First-principles data

Q: What does HSE06 give for Ba4Tl3InBi4 (Cm)?
A: The calculated band gap is 0.94 eV.

Q: What does PET-MAD-S 1.6+D3(BJ) (machine-learned potential) give for CdCl2-type MgCl₂?
A: The formation energy is -2.23 eV/atom.
Experimentally, MgCl2 (R-3m) has a formation enthalpy of -641.4 kJ/mol (298 K, experimental value from the JANAF tables).

Task: estimate the r2SCAN result for Sr2YAgSe4 (P2/m).
Answer: lowest optical phonon at the zone centre (negative if imaginary) 23.13 cm⁻¹, mean electronic relative permittivity 6.048 and long-wavelength refractive index (mean over directions) 2.459

Task: estimate the LDA result for HfZrGa₂ intermetallic (Amm2).
Answer: volume 18.1 Å³/atom